compound	symmetry	method	remark	bulk modulus [GPa]	experimental value
Cs<sub>2</sub>TeN<sub>2</sub>	R-3m	LDA	-	16	-
GaAl<sub>2</sub>N<sub>2</sub>P	P3m1	GGA-PBEsol	-	128	-
ZrInSi<sub>2</sub>	P4/mmm	PET-OMAD-S (machine-learned potential)	-	105	-
SnCSi6	Pmm2	PET-OMat-S (machine-learned potential)	-	87	-
TiCu4Al3	P4/mmm	PET-OMat-S (machine-learned potential)	-	125	-
VZrS<sub>3</sub>Te	P3m1	rVV10	-	35	-
Y<sub>2</sub>H<sub>2</sub>TeSe<sub>3</sub>	Pm	PET-OMAD-S+D3(BJ) (machine-learned potential)	-	31	-
In<sub>2</sub>Al<sub>3</sub>P<sub>2</sub>As<sub>3</sub>	R3m	GGA-PBEsol	-	70	-
TiPtS2Te2	P3m1	rVV10	-	37	-
La<sub>3</sub>AlO	P4/mmm	HSE	-	60	-
ZrWVN<sub>2</sub>	Cc	GGA-PBEsol	-	288	-
Ga<sub>5</sub>PAs<sub>4</sub>	I-4	GFN1-xTB (tight binding)	-	59	-
W<sub>3</sub>IrPt<sub>2</sub>	P4/mmm	PET-OMat-S (machine-learned potential)	-	292	-
YPdAs	F-43m	GGA-PBEsol	-	106	-
TaW<sub>3</sub>Mo<sub>4</sub>	Pmmm	HSE	-	295	-
millerite (nickel(II) sulfide)	R3m	GGA-PBEsol	-	145	bulk modulus 111 GPa (single crystal, single-crystal X-ray diffraction to 34.7 GPa)
Ag<sub>2</sub>Ga<sub>2</sub>S<sub>3</sub>Te	C2	GGA-PBEsol	-	63	-
Hf3Te2SeH3I3	Cm	rVV10	-	38	-
Sc<sub>2</sub>Co<sub>3</sub>Ir<sub>3</sub>B<sub>4</sub>	Cmmm	HSE	doubtful: it relaxed to a cell whose proportions differ from the given one's by over 8%	257	-
K2RuBr6	Fm-3m	GGA-PBEsol	-	16	-
HgPb<sub>2</sub>I<sub>4</sub>	C2/m	PET-OMAD-S (machine-learned potential)	-	6	-
CaLaIrGa	Amm2	HSE	-	59	-
YSnAs2	No. 123	GGA-PBEsol	-	75	-
NaCa2AsO	P4/mmm	PET-OMAD-S+D3(BJ) (machine-learned potential)	-	66	-
B2 CoAl	Pm-3m	PET-OMAD-S (machine-learned potential)	-	180	bulk modulus 162 GPa
Nb<sub>2</sub>TiSiC<sub>4</sub>	P3m1	HSE	-	201	-
MgTiRhIn	F-43m	r²SCAN	-	130	-
CsKLi2Te2	P-3m1	PET-OMAD-S (machine-learned potential)	-	17	-
Be3CdSe2Te2	C2	GGA-PBEsol	-	62	-
Ba<sub>4</sub>PtP	P2/m	MACE-MPA-0 (machine-learned potential)	-	10	-
InGa3Al4As8	R3m	r²SCAN	-	72	-
In<sub>3</sub>Ga<sub>2</sub>AlP<sub>6</sub>	C222	PET-OMAD-S (machine-learned potential)	-	72	-